With a learned potential, which relaxed it where DFT didn't, we obtain for FeB2O3F2 in Cm a volume from machine-learning force field relaxation without DFT refinement of 9.86 Å³/atom, a formation energy ΔE_f predicted by a machine-learned interatomic potential (MLIP) for its own relaxed structure of -2.609 eV per atom and an energy above hull after MLIP-only relaxation of 7 meV atom⁻¹.
With r²SCAN, we obtain for Na2Al2As2O in P-6m2 a mass density of 3.26 g/cm³, a signed distance to the hull of all other phases (positive above) of 60 meV atom⁻¹ and an energy of cohesion of 3.79 eV per atom.
Calculations on RhTeBr in F-43m with GGA-PBE yield a magnetization M of 0.0 Bohr magnetons per atom.
Calculations on KCuTe (potassium copper telluride) in P63/mmc with r²SCAN yield a V/N of 29 Å³/atom. In experiments on it, the volume is 28.57 Å³/atom (diffraction).
Calculations on Sr4OI6 in P63mc with r2SCAN+rVV10 yield a mass density of 4.90 g/cm³, a signed distance to the hull of all other phases (positive above) of -27 meV atom⁻¹ and an energy of cohesion of 3.95 eV per atom. Experiment gives it a density of 4.94 g/cm³ (hexagonal, X-ray density).
With a study of an altermagnet's splitting in HSE06 (with r2SCAN's k-mesh correction), we obtain for HgMn2O4 (mercury manganese oxide) in I41/amd (remark: from a coarse k-mesh) a HSE06 mean altermagnetic band splitting of 0.081 eV.
With HSE, we obtain for Cu2ZnTiSe4 in I-4 a calculated minimum direct band gap of 1.96 eV.
Calculations on chalcopyrite ZnSiSb2 with r²SCAN yield a magnetization M of 0.0 Bohr magnetons per atom.
Calculations on intermetallic Ti4Fe9Ga3 in Pm-3m with GGA-PBE yield a magnetization M of 0.0 Bohr magnetons per atom.
With HSE, we obtain for V3O2F4 in P41212 an E_g^HSE06 of 0.59 eV.
With GGA-PBE, we obtain for K4Au7Ge2 (potassium gold germanide) in R-3m a V/N of 28 Å³/atom. In the lab, it shows a volume of 25.47 Å³/atom (diffraction).
Calculations on Na2Ge3O6 in R-3 with r²SCAN yield a V/N of 12 Å³/atom.
With GGA-PBE, we obtain for Sm3Cu3Sb4 (samarium copper antimonide) in I-43d (remark: 4f moments left out) a magnetization M of 0.0 Bohr magnetons per atom.
With r2SCAN+U, we obtain for NiFe5O8 in Cm a V/N of 11 Å³/atom.
Calculations on Ba2Cu2USe5 (barium copper uranium selenide) in C2/m with r2SCAN+rVV10 yield a largest atomic magnetic moment of 2.03 μ_B and a net magnetization of 0.09 T.
With r2SCAN+U, we obtain for Ba3Ni2FeO8 (barium nickel iron oxide) in P21/m a V/N of 14 Å³/atom.